[HISS] Ag4NiAu in P4/mmm: density of states N(E) averaged over approximately E_F ± 0.2 eV = 0.234 states/eV per atom
[HSE] MgSc3C in Pm-3m: density of states N(E) averaged over approximately E_F ± 0.2 eV = 0.560 states/eV per atom
[HISS] MgLu3O in Pm-3m, (111) plane strained biaxially by +3%: density of states N(E) averaged over approximately E_F ± 0.2 eV = 0.503 states/eV per atom, total energy per atom referenced to zero strain = 19.03 meV atom⁻¹, average of the two in-plane principal stresses (tension taken as positive) = 4.683 GPa
[HSEsol+SOC] PtCo2Si2 in P4/mbm: density of states N(E) averaged over approximately E_F ± 0.2 eV = 0.407 states/eV per atom
[r²SCAN] Pt4SiP in R-3m, lattice parameters set to Rh4SiP values: density of states N(E) averaged over approximately E_F ± 0.2 eV = 0.689 states/eV per atom, Drude ħω_p (rms average over x, y and z) = 6.254 eV, in-plane Drude plasma frequency = 6.291 eV, ħω_p,c = 6.179 eV, ρ × λ (directional average) = 7.743 10⁻¹⁶ Ω m², resistivity–mean free path product in the basal plane = 7.667 10⁻¹⁶ Ω m²
[GGA-PBEsol] CrB-type ScSi in Cmcm, -2% uniaxial strain along [010]: density of states N(E) averaged over approximately E_F ± 0.2 eV = 0.515 states/eV per atom, mean Fermi speed = 4.338 10⁵ m/s, total energy per atom referenced to zero strain = 5.582 meV atom⁻¹, uniaxial stress σ (positive in tension) = -5.195 GPa
[DFT-LDA] Au5InAl4 in P4/mmm: density of states N(E) averaged over approximately E_F ± 0.2 eV = 0.329 states/eV per atom
[N12] NbV2Si6 in C222: density of states N(E) averaged over approximately E_F ± 0.2 eV = 0.516 states/eV per atom
[vdW-DF3-opt1] LaBr2 in R3m, (0001) plane strained biaxially by +2.4% (remark: doubtful: the average over energy may be far from the value at the Fermi level itself, and can even change the other way): density of states N(E) averaged over approximately E_F ± 0.2 eV = 1.512 states/eV per atom
[DFT-LDA] ZrGa2 in Cmcm: density of states N(E) averaged over approximately E_F ± 0.2 eV = 0.613 states/eV per atom
[GGA-PBEsol] TiGaAl in P4/nmm: density of states N(E) averaged over approximately E_F ± 0.2 eV = 0.528 states/eV per atom, Drude ħω_p (rms average over x, y and z) = 3.302 eV, ħω_p,c = 3.515 eV, ρ × λ (directional average) = 15.45 10⁻¹⁶ Ω m², resistivity–mean free path product in the basal plane = 16.53 10⁻¹⁶ Ω m², ρ_0 × λ (∥ c) = 13.68 10⁻¹⁶ Ω m²
[HSE] Sr2RuAgN in P4/mmm: density of states N(E) averaged over approximately E_F ± 0.2 eV = 0.307 states/eV per atom, shear modulus (VRH average) = 37.40 GPa, E_VRH = 94.75 GPa, C11 = 102.5 GPa, C12 = 18.32 GPa, C13 = 29.59 GPa
[WC] MgGe5 in P-62m: density of states N(E) averaged over approximately E_F ± 0.2 eV = 0.435 states/eV per atom
[HSE] Al2Sn2Se3S in Fmm2, -4.5% strain along the [010] axis, no transverse cell relaxation: density of states N(E) averaged over approximately E_F ± 0.2 eV = 0.213 states/eV per atom, total energy per atom referenced to zero strain = 8.475 meV atom⁻¹, uniaxial stress σ (positive in tension) = -2.598 GPa
[SCAN] Zr2NbAg in P4/mmm: density of states N(E) averaged over approximately E_F ± 0.2 eV = 1.000 states/eV per atom, mean Fermi speed = 3.580 10⁵ m/s
[optB88-vdW] WMo2 in P-1, (010) plane strained biaxially by +1.5%: density of states N(E) averaged over approximately E_F ± 0.2 eV = 0.609 states/eV per atom
[mBEEF] BaSbAs in P21/m (remark: doubtful): density of states N(E) averaged over approximately E_F ± 0.2 eV = 0.289 states/eV per atom
[r²SCAN] HfAlS in P4/nmm: density of states N(E) averaged over approximately E_F ± 0.2 eV = 0.298 states/eV per atom, Drude ħω_p (rms average over x, y and z) = 4.487 eV, in-plane Drude plasma frequency = 5.416 eV, ħω_p,c = 1.316 eV, ρ × λ (directional average) = 19.74 10⁻¹⁶ Ω m², resistivity–mean free path product in the basal plane = 14.15 10⁻¹⁶ Ω m²
[HSE] BaPd2As2 in P4/mmm: density of states N(E) averaged over approximately E_F ± 0.2 eV = 0.199 states/eV per atom
[HSE] BaAuZn2Ga in I4mm: density of states N(E) averaged over approximately E_F ± 0.2 eV = 0.460 states/eV per atom
[DFT-LDA] CV2 in P-3m1, +2.4% strain along the [11-20] axis, no transverse cell relaxation: density of states N(E) averaged over approximately E_F ± 0.2 eV = 0.599 states/eV per atom, mean Fermi speed = 2.112 10⁵ m/s, total energy per atom referenced to zero strain = 8.571 meV atom⁻¹, uniaxial stress σ (positive in tension) = 10.77 GPa
[r²SCAN] ZnSnAs2 in R3m: density of states N(E) averaged over approximately E_F ± 0.2 eV = 0.034 states/eV per atom, relative energy E_rel (reference: I-42d structure) = 41.69 meV atom⁻¹
[DFT-LDA] Zr2AlN in R-3m, lattice parameters set to Zr2InN values: density of states N(E) averaged over approximately E_F ± 0.2 eV = 0.403 states/eV per atom, mean Fermi speed = 4.087 10⁵ m/s
[LDA (VWN)] CaZn4Si3 in P4/mmm: density of states N(E) averaged over approximately E_F ± 0.2 eV = 0.216 states/eV per atom
[optB86b-vdW] Pt2Au3 in R-3m, (0001) plane strained biaxially by +1%: density of states N(E) averaged over approximately E_F ± 0.2 eV = 0.478 states/eV per atom
[r2SCAN+D3(BJ)] In4BiSb3 in I4mm: density of states N(E) averaged over approximately E_F ± 0.2 eV = 0.285 states/eV per atom
[GGA-PBEsol] BaLaIr2Ge6 in Amm2: density of states N(E) averaged over approximately E_F ± 0.2 eV = 0.319 states/eV per atom, shear modulus (VRH average) = 55.58 GPa, E_VRH = 141.6 GPa, ν_H = 0.273, isotropic aggregate V_P = 4.436 km s⁻¹, polycrystalline shear wave velocity = 2.477 km s⁻¹
[GGA-PBEsol] hexagonal FeGe in P6/mmm, -3.6% uniaxial strain along [1-100]: density of states N(E) averaged over approximately E_F ± 0.2 eV = 0.792 states/eV per atom, spin polarisation in the vicinity of the Fermi level = -61.30 %, maximum local spin moment = 1.582 μB, total energy per atom referenced to zero strain = 12.94 meV atom⁻¹, uniaxial stress σ (positive in tension) = -7.866 GPa [lab value: unstrained FeGe (P6/mmm): ordered moment = 1.6 μB (single crystal, for Fe, 4.2 K, single-crystal neutron diffraction)]
[GGA-PBEsol] ordered Mg1.5Zn0.5Cu in Cmmm, lattice parameters set to Mg3Au2Zn values: density of states N(E) averaged over approximately E_F ± 0.2 eV = 0.312 states/eV per atom, Drude ħω_p (rms average over x, y and z) = 7.832 eV, ρ × λ (directional average) = 9.516 10⁻¹⁶ Ω m²
[HSE] Hf4Ru in I4/m: density of states N(E) averaged over approximately E_F ± 0.2 eV = 0.869 states/eV per atom
[r2SCAN+rVV10] Sc3NiCu2 in Cmmm, (001) plane strained biaxially by -3%: density of states N(E) averaged over approximately E_F ± 0.2 eV = 0.639 states/eV per atom, average of the two in-plane principal stresses (tension taken as positive) = -4.808 GPa
[GGA-PBEsol] Nb5Ru in P4/mmm: density of states N(E) averaged over approximately E_F ± 0.2 eV = 0.780 states/eV per atom, shear modulus (VRH average) = 56.77 GPa, E_VRH = 156.1 GPa, C11 = 299.3 GPa, C12 = 186.5 GPa, C13 = 142.7 GPa